First-principles data

B2 Nd1 Rh6 Tl1 (Fm$\bar{3}$m) | r²SCAN | enthalpy of formation -0.4 eV/atom
Au1 Ba1 O5 Ru1 (Cmcm) | r²SCAN | maximum local magnetic moment 1.37 μB | volume magnetization μ$_{0M}$ 0.00 T | energy gain of the FM state over the most stable alternative spin configuration -135 meV per magnetic atom
Ba4 F4 H2 Se4 (I4/mmm) | GW (G0W0@HSE06) | calculated E$_g$ 4.0 eV
lithium orthotitanate (I222) | r²SCANh | calculated E$_g$^dir 6.32 eV | crystallographic density D$_x$ 2.46 g/cm3
CaMg2FeNi8 (R-3m) | r²SCAN | calculated E$_g$ 0.0 eV
Be1 C1 Ca1 F2 O3 (Pma2) | HSE | calculated E$_g$ 7.7 eV
Ba2 Cd1 O6 W1 (R$\bar{3}$) | HSE | magnetization M 0.0 μB per atom
Ba1 Po2 Ra1 (R$\bar{3}$m) | r²SCAN, at 300 K with vibrations | r2SCAN volume at room temperature including vibrational effects 49.38 Å3/atom
Cu2 O7 Sr3 (I4/mmm) | r²SCAN | calculated E$_g$ 0.0 eV
Co1 O3 Rb2 (Cmcm) | r²SCAN+U | enthalpy of formation -1.4 eV/atom
Be2 Mo1 N4 Zn1 (P$\bar{4}$2m) | r²SCANh | average volume per atom 10 Å3/atom
chromic anhydride (P$\bar{1}$) | r²SCAN+rVV10 | average volume per atom 12 Å3/atom [measured: CrO3 (Ama2): volume = 14.71 Å³/atom (diffraction)]
Mo5 Se3 Te7 (Cm) | r²SCAN+rVV10 | crystallographic density D$_x$ 7.28 g/cm3 | E$_{compound}$ − E$_{competing}$ phases 16 meV atom⁻¹ | cohesive energy 4.13 eV/atom
Li3Mn4O7 (R3) | r²SCAN+U | enthalpy of formation -2.1 eV/atom
C5 Ni2 Sc2 W1 (I4/mmm) | r²SCAN | crystallographic density D$_x$ 7.50 g/cm3 | E$_{compound}$ − E$_{competing}$ phases 86 meV atom⁻¹ | cohesive energy 6.60 eV/atom | N(E$_F$) 0.34 per eV per atom
Ni1 Sb4 Tb1 Zr1 (Pmm2) | the learned potential PET-OMat, at its own relaxed structure and not DFT's | equilibrium volume predicted by a machine-learned interatomic potential 23.75 Å3/atom | formation energy ΔE$_f$ with structures relaxed and evaluated by a machine-learned interatomic potential -0.608 eV/atom | ML-potential decomposition energy (negative if stable, all structures relaxed with the same potential) 37 meV atom⁻¹
Cu2 F6 Zr1 (P$\bar{3}$1m) | HSE06+D3 | calculated E$_g$^dir 3.12 eV | crystallographic density D$_x$ 4.64 g/cm3 | E$_{compound}$ − E$_{competing}$ phases 179 meV atom⁻¹
NaLi2GaP2 (I-42d) | r²SCAN+rVV10 | enthalpy of formation -0.6 eV/atom
Br2 Eu4 O3 (P$\bar{3}$m1) | GGA-PBE | enthalpy of formation -2.4 eV/atom
Fe2 Ir1 (Cmcm) | r²SCAN | maximum local magnetic moment 3.21 μB | volume magnetization μ$_{0M}$ 2.09 T | Fermi-level spin polarization magnitude 31 % | energy gain of the FM state over the most stable alternative spin configuration 76 meV per magnetic atom
Ag1 As1 Rb2 Se4 (I$\bar{4}$2m) | HSE | calculated E$_g$ 1.7 eV
Mg4 Mn1 O5 (R$\bar{3}$m), u: 6.2, double counting: following, kelvin: 600 | PBEsol+DMFT at 600 K with U = 6.2 eV, paramagnetic | paramagnetic DMFT band gap 4.7 eV | maximum persistent local magnetic moment along one axis in the paramagnetic state (DMFT) 4.8 μB | largest equal-time local moment ⟨m_z²⟩^(1/2) from dynamical mean-field theory (DMFT) 4.85 μB
Fe2 Ga1 Pd4 Sb1 (R$\bar{3}$m) | r²SCAN | magnetization M 0.0 μB per atom
Hf1 S1 Si1 (P4/nmm) | GGA-PBE | enthalpy of formation -1.1 eV/atom